crystal & symmetry & case & theory & remark & result & experiment \\
\hline
HfGeZrTiO$_{8}$ & I$\bar{4}$, #82 & +2.4% biaxial strain parallel to (001) & r2SCAN & - & lattice constant a 5.026 Å; c 10.29 Å; ρ 6.621 g/cm³; average nearest-neighbor distance 1.890 Å; shortest Ti nearest-neighbour distance 1.874 Å; distance from titanium to the furthest atom in its first coordination sphere 1.874 Å & - \\
CdMn$_{3}$Se$_{4}$ & P3m1, #156 & +2.4% biaxial strain parallel to (0001) & PBE0 & - & maximum atom-resolved spin moment 4.548 μ_B & - \\
AgCuAl$_{2}$ & P4mm, #99 & uniaxially strained by -3% along [100] & EAM (force field) & - & atomic volume 15.5 Å³ per atom & - \\
SnHgSe$_{2}$ & R$\bar{3}$m, #166 & - & PBEsol & - & density of electronic states g(E) within roughly 0.2 eV on either side of the Fermi level 0.395 states/eV per atom; avg. Fermi velocity v$_{F}$ 7.445 10⁵ m/s & - \\
ordered In$_{0.5}$Ga$_{0.5}$Se$_{0.5}$Te$_{0.5}$ & Cm, #8 & +0.75% biaxial strain parallel to (100) & PBE+D3(BJ) & - & atomic volume 29.7 Å³ per atom & - \\
sulvanite Cu3NbS4 & P-43m & - & PBE & - & bulk modulus K 40 GPa & - \\
ordered LiTa$_{0.5}$Nb$_{0.5}$O$_{3}$ & R$\bar{3}$, #148 & at 4 GPa & PBEsol & - & theoretical smallest valence-to-conduction band gap at the same k-point 3.022 eV & - \\
NbP & I4$_{1}$md, #109 & -4.5% biaxial strain parallel to (100) & PBE & - & lowest zone-centre optic mode frequency (negative when imaginary) 187.9 1/cm & - \\
ordered W$_{0.5}$Mo$_{0.5}$S$_{2}$ & - & isolated sheet, biaxial in-plane strain ε = -1.5% & TPSS & - & CBM depth below vacuum 3.98 eV & - \\
cubic BaZrO$_{3}$ & - & - & PBE & without LO-TO splitting & highest-frequency Γ mode without LO–TO splitting 472 1/cm & highest zone-centre phonon 520 cm⁻¹ (cubic perovskite, ceramic, IR spectroscopy) \\
TaMoSe$_{3}$Te & P3m1, #156 & uniaxially strained by -1.5% along [1$\bar{1}$00] & rev-vdW-DF2 & - & ⟨ε$_{⊥}$⟩ 0.353 % & - \\
RbGaCuAs$_{2}$ & P$\bar{4}$m2, #115 & at 6 GPa & WC & doubtful & density of electronic states g(E) within roughly 0.2 eV on either side of the Fermi level 0.195 states/eV per atom & - \\